{"formula": "SbAsO4", "sg": "P2_1/m, monoclinic", "experiment": "volume 14.65 Å³/atom (diffraction)", "xc": "HSE06+D3", "average volume per atom [Å^3/atom]": 14.5}